Task: estimate the HSE06 with spin-orbit coupling result for CuSi₂P₃ (No. 9).
Answer: calculated band gap 1.0 eV

In the lab, GeI2 (P-3m1) shows a band gap of 2.59 eV (optical measurement).
Q: What does HSE06 give for CdI2-type GeI2 (P-3m1)?
A: The calculated band gap is 2.6 eV.

Task: estimate the HSE06 result for Hf₂SnTeSe₄ (No. 156).
Answer: calculated band gap 0.0 eV

Q: What does PBE give for CsRbAu2 (Cmcm)?
A: The calculated band gap is 2.4 eV.

Q: What does HSE06 give for ArTl₂SiF₆ (No. 139)?
A: The calculated band gap is 5.5 eV.

Task: estimate the HSE06 result for BiB₂AsO₆ (No. 5).
Answer: calculated band gap 4.6 eV

In the lab, TlMo3Se3 (P63/m) shows a band gap of 0 eV (a metal, no gap).
Task: estimate the HSE06 result for TlMo3Se3 (P63/m).
Answer: calculated band gap 0.0 eV

Q: What does r2SCAN+rVV10 give for CsTaS₃ (No. 36)?
A: The calculated band gap is 0.8 eV.

Task: estimate the HSE06 result for PSBr₃ (No. 62).
Answer: calculated band gap 3.2 eV

Q: What does HSE06 give for ScF3 (Fd-3m)?
A: The calculated band gap is 9.3 eV.

Q: What does HSE06 give for KH₄F₅ (No. 89)?
A: The calculated band gap is 9.9 eV.

Q: What does DD-r2SCANH with spin-orbit coupling give for KAg₃TiS₄ (No. 215)?
A: The calculated band gap is 3.0 eV.